When MgZnTi2O6 (space group R3) (wavelength: 1550) is calculated with crystal optics for second-harmonic generation (r2SCAN's bands, shifted to HSE06's gap), the SHG walk-off angle (best PM direction, 1550 nm fundamental) is 2.9 °, the 1550 nm birefringence is 0.107 and the min. phase-matched λ2ω is 395 nm. When Ce2ON2 (space group P-3m1) is calculated with HSE06, the theoretical electronic band gap is 2.12 eV. We ran a relaxation time of 10 fs in r2SCAN with spin-orbit coupling on Hg5O3 (space group C2) (temperature: 600, doping: 20) and found that its power factor S²σ at optimal electron doping at 600 K for a relaxation time of 10 fs is 10.3 μW/(cm K²) and its maximum p-type power factor at 600 K (τ = 10 fs) is 28.3 μW/(cm K²). We ran r2SCAN with spin-orbit coupling, by independent particles and with the shift to HSE06's gap, at long wavelengths on HfZrO2Se2 (space group R3) (gap: HSE06, wavelength: 589, thickness: 500) and found that its zero-frequency IPA refractive index n(0) including spin–orbit interaction is 2.72 and its Δn(ω→0) (IPA+SOC) is 0.000. When Hf6N (space group R-3) is calculated with r2SCAN, the V/N is 19.6 Å3/atom. When KAl(CN2)2 (space group I41/acd) is calculated with r2SCAN, the frequency of the highest optical mode at q = 0 neglecting LO–TO splitting is 2295 cm^-1, the absolute Raman efficiency of the dominant line in the 120–400 cm⁻¹ window is 76.1 10⁻⁹ per cm and steradian, the Raman efficiency summed over all non-longitudinal modes between 120 and 400 cm⁻¹ is 260.0 10⁻⁹ per cm and steradian and the area of the dominant Raman band in the 120–400 cm⁻¹ window normalised to the whole-spectrum area is 20 %. We ran G₀W₀@r2SCAN on SnCa3NaSb (space group Pmn21) (gap: G0W0, wavelength: 700, thickness: 500) and found that its one-shot GW gap Eg to which the spectrum is adjusted is 1.38 eV. We ran HSE06 on rhombohedral yttrium oxide fluoride (space group R-3m) and found that its theoretical smallest direct gap is 6.65 eV and its D_calc is 5.24 g/cm³. Measurements on it find a band gap of 7.2 eV (powder) and a density of 5.23 g/cm³ (rhombohedral, powder, X-ray density, X-ray diffraction). When Ir2GdCaH4 (space group Amm2) is calculated with r2SCAN, the V/N is 12.7 Å3/atom. We ran HSE06, of the electrons alone, at long wavelengths on AuCuS (space group Cmcm) and found that its optical birefringence is 0.414 and its refractive index (RI) is 2.810. We ran phonons alone in PBEsol, at 300 K on rock-salt lanthanum monoselenide and found that its electron mean free path at 300 K is 7.2 nm. When NaHCl2 (space group Pnnm) is calculated with r2SCAN, the V/N is 20.7 Å3/atom.